DFT results

## ordered Mg0.5Zn0.5Pd in Fm-3m, No. 225
SevenNet-0 (machine-learned potential) results
volume per atom: 15 Å3/atom

## Mo2IrO6 in P-3m1
GGA-PBEsol results
remark: not the ground state
volume per atom: 10 Å3/atom

## LiYbCd in P-6m2, No. 187
SevenNet-l3i5 (machine-learned potential) results
volume per atom: 26 Å3/atom

## LiBa2PtO6 in P4/mmm, No. 123
SevenNet-0 (machine-learned potential) results
volume per atom: 14 Å3/atom

## C3H3BrO2 in Cmc21, No. 36, at 4 GPa
r²SCAN+D3(BJ) results
volume per atom: 10 Å3/atom
measured: C3H3BrO2 (Cmc21) at ambient pressure: volume = 12.01 Å³/atom (100 K, diffraction)

## silane in I-43m, No. 217
DFT-LDA results
volume per atom: 11 Å3/atom

## fcc Fe in Fm-3m, -1.5% uniaxial strain along [110]
AM05 results
volume per atom: 11 Å3/atom
measured: unstrained Fe (Fm-3m): volume = 11.58 Å³/atom (diffraction)

## C8H6N2O2Se4 in P-1, No. 2, -0.8% biaxial strain in the (100) plane
r²SCAN+D3(BJ) results
volume per atom: 13 Å3/atom